DFT results

With PBE, we obtain for layered Li2MnO3 a V/N of 8.4 Å³ per atom. In experiments on it, the volume is 8.24 Å³/atom (diffraction).
Calculations on tetragonal CsLiMn2P2 (P4/nmm) with r2SCAN+rVV10 yield a V/N of 21.2 Å³ per atom.